Simulation summary

r²SCAN gives TaTi3Co12 in Immm (at 3 GPa) (remark: doubtful) a net magnetization of 0.9 Bohr magnetons per atom. Measurements on unstrained WNi4 (tetragonal b.c., ordered, I4/m) find a = 5.73, c = 3.553 Å (X-ray diffraction). r²SCAN predicts that D1a WNi4 (biaxially strained by -1.5% in the (110) plane) has a c of 3.465 Å, a density ρ of 12.39 g/cm^3, a mean distance to the closest neighbouring atom of 2.471 Å, a shortest W–X distance (X in the first shell) of 2.487 Å, a longest W–X distance (X = first-shell neighbor) of 2.567 Å and an out-of-plane strain ε_⊥ for the (110) orientation of 1.593 %. r²SCAN predicts that Y5Mo2O12 in C2/m (+1.5% uniaxial strain along [100]) has a largest atomic spin magnetic moment of 0.338 μ_B, a strain energy of 2.032 meV atom⁻¹ and a longitudinal stress in uniaxial tension (+) or compression (−) of 3.478 GPa. Experimentally, Co0.25Pt0.75 (Pm-3m) has a saturation moment per atom of 0.61 μB. PBEsol predicts that CoPt3 in P4/mmm has a net magnetization of 0.7 Bohr magnetons per atom. r²SCAN predicts that RhCu11 in C2/m has an atomic volume of 12 Å^3/atom. HSE06+D3 predicts that trifluorosilane in P63 (at 8 GPa) has an atomic volume of 10 Å^3/atom. HSE06 gives Bi2LaAlO6 in P4/mmm (remark: doubtful) a calculated electronic band gap of 0.5 eV. PBEsol gives Fe2PtCo2Ni2 in C2/m an atomic volume of 11 Å^3/atom. r²SCAN gives W2ZnC in R-3m a ΔH_f of 0.2 eV/atom. TPSS gives Ti3W in Immm (remark: doubtful: it includes the strain energy of another functional's geometry) a ΔH_f of 0.0 eV/atom. LDA gives ordered Mg0.5Cd0.5S in P3m1 (biaxially strained by +2% in the (10-10) plane) a hole effective mass (harmonic mean over directions) of 0.477 mₑ, a strain energy of 4.738 meV atom⁻¹ and a half-trace of the in-plane stress tensor (compression negative) of 1.664 GPa. PET-MAD-S 1.6 (machine-learned potential) gives ordered Mg0.25Cd0.25Hg0.5Se in P-1 (biaxially strained by -2.4% in the (010) plane) a strain energy of 3.931 meV atom⁻¹ and a half-trace of the in-plane stress tensor (compression negative) of -1.006 GPa. Experiment gives MoB (I41/amd) a volume of 10.23 Å³/atom (diffraction). optPBE-vdW gives tetragonal molybdenum monoboride an atomic volume of 11 Å^3/atom. r²SCAN predicts that ordered Pb2CdSe2.5Te0.5 in P-3m1 has a conduction-band effective mass of 0.17 mₑ. LDA predicts that WS3 in Pm-3m (+0.5% uniaxial strain along [111]) (remark: doubtful: the k-mesh, or the interpolation on it, may be too coarse) has an atomic volume of 25 Å^3/atom. PET-OMat-S (machine-learned potential) predicts that silver tetracyanoborate in P-43m (at 1.5 GPa) has an atomic volume of 19 Å^3/atom. PET-MAD-S 1.6 (machine-learned potential) gives KZnCdBO3Cl2 in R3 (at 0.5 GPa) an atomic volume of 22 Å^3/atom. RPA@r2SCAN gives WCo2 in C2/m a ΔH_f of 0.2 eV/atom. SG4 predicts that ordered Mg0.25Cd0.75Se0.25Te0.75 in R3m has a conduction-band effective mass of 0.09 mₑ. PBEsol gives TiSSe in I212121 a calculated lowest direct bandgap of 1.434 eV. LDA gives Sr2ZnO2I2 in C2/m a θ_D^el of 239.3 K. TPSS predicts that FeCo2PtN in P4/mmm (biaxially strained by -2% in the (001) plane) has an average DOS within approximately ±0.2 eV of the Fermi level of 1.143 states/eV per atom, a DOS spin polarization near E_F of -34.28 % and a largest atomic spin magnetic moment of 1.345 μ_B. PET-OMat-S+D3(BJ) (machine-learned potential) gives MgAu2F12 in P-4m2 (at 0.5 GPa) an atomic volume of 15 Å^3/atom. HSE06+D3(BJ) predicts that cyclooctasulfur oxide in Pca21 (at 6 GPa) has a calculated electronic band gap of 2.9 eV.